Ba2AlNbO6 in Fm-3m by PBE → mean atomic volume 13.0 A^3/atom
Mg2AsTe2 in P63/mmc, hexagonal by TPSS → mean atomic volume 25.7 A^3/atom
BiPO4 in Cmmm by PBEsol → mean atomic volume 11.6 A^3/atom; vs measured: BiPO4 (P21/m): volume 13.44 Å³/atom (diffraction)
lithium arsenide in P63/mmc, hexagonal by PBEsol → mean atomic volume 15.7 A^3/atom; vs measured: volume 16.27 Å³/atom (diffraction)
Bi5SbSe4Te5 in Cm, monoclinic, biaxially strained by +2.4% in the (001) plane by PBE+D3(BJ) → mean atomic volume 31.5 A^3/atom
cesium tellurium chloride in Fm-3m, cubic, pressure: 1 GPa by r²SCAN → mean atomic volume 30.7 A^3/atom; vs measured: Cs2TeCl6 (Fm-3m) at ambient pressure: volume 31.69 Å³/atom (diffraction)
PdPtNi2O4 in C2/m, monoclinic by LDA → mean atomic volume 10.2 A^3/atom
NbWCo4 in F-43m, cubic by PBEsol → mean atomic volume 11.9 A^3/atom
Cu2InAlO4 in C2/m, +0.5% biaxial strain in the (010) plane by PBEsol → mean atomic volume 11.9 A^3/atom
Cu2Se in F-43m by PBE → mean atomic volume 16.4 A^3/atom; vs measured: volume 16.60 Å³/atom (diffraction)
ordered ZnS0.5Te0.5 in P3m1, trigonal, biaxially strained by -0.75% in the (11-20) plane by LDA → mean atomic volume 22.7 A^3/atom
dhcp aluminum by MACE-MPA-0 (machine-learned potential) → mean atomic volume 16.5 A^3/atom; vs measured: Al (Fm-3m): volume 16.41 Å³/atom (diffraction)
HfSi2O6 in C222, orthorhombic by rVV10 → mean atomic volume 17.3 A^3/atom
Mn6PtNi5 in P2/m, monoclinic, biaxially strained by -3.6% in the (010) plane by PBE → mean atomic volume 12.9 A^3/atom
ordered Sc2Se1.5Te1.5 in C2, monoclinic by MS2 → mean atomic volume 27.0 A^3/atom
Cd6ZnS7 in I-4m2, tetragonal by Stillinger-Weber (force field) → mean atomic volume 24.0 A^3/atom
Li4Nb3Mn3Te2O16 in Cm, monoclinic by PET-OMat-S (machine-learned potential) (remark: not the ground state) → mean atomic volume 12.8 A^3/atom
PtAu3Bi2Sn2 in P3m1, trigonal, pressure: 2 GPa by PBE → mean atomic volume 24.0 A^3/atom
VTaNbC3 in Cm by PBEsol → mean atomic volume 10.3 A^3/atom
ScAlN2 in R-3m by PBE → mean atomic volume 10.0 A^3/atom
zinc-blende beryllium oxide by MACE-MPA-0 (machine-learned potential) → mean atomic volume 7.0 A^3/atom; vs measured: BeO (P63mc): volume 6.90 Å³/atom (diffraction)
hcp silver by EAM (force field) → mean atomic volume 17.2 A^3/atom; vs measured: volume 17.81 Å³/atom (diffraction)
ordered In0.25Ga0.75P in Cm, monoclinic, biaxially strained by +1.2% in the (100) plane by GFN1-xTB (tight binding) → mean atomic volume 23.5 A^3/atom
CuPt-ordered InP0.5As0.5, biaxially strained by -1.5% in the (10-10) plane by PBEsol → mean atomic volume 26.3 A^3/atom
ordered W0.5Mo0.5O3 in Cmmm, orthorhombic by PET-OMAD-S (machine-learned potential) → mean atomic volume 15.0 A^3/atom
SnMoO4 in Cmmm by PBE → mean atomic volume 12.2 A^3/atom
WMoS3Se in P3m1, trigonal, pressure: 2 GPa by PBE+D3(BJ) → mean atomic volume 17.3 A^3/atom
SnSi3O8 in C2/m, at 3 GPa by PBEsol → mean atomic volume 8.7 A^3/atom
In2GaAl3N6 in P3m1, trigonal by PBE → mean atomic volume 12.6 A^3/atom
AgBi2S3Br in P21/m by SevenNet-0 (machine-learned potential) → mean atomic volume 24.8 A^3/atom
HfSnS3O in Cm, monoclinic by PET-OMat-S (machine-learned potential) → mean atomic volume 21.4 A^3/atom
ordered Ti0.4Zr0.6O2 in R-3m, rhombohedral, pressure: 2 GPa by PBEsol → mean atomic volume 10.1 A^3/atom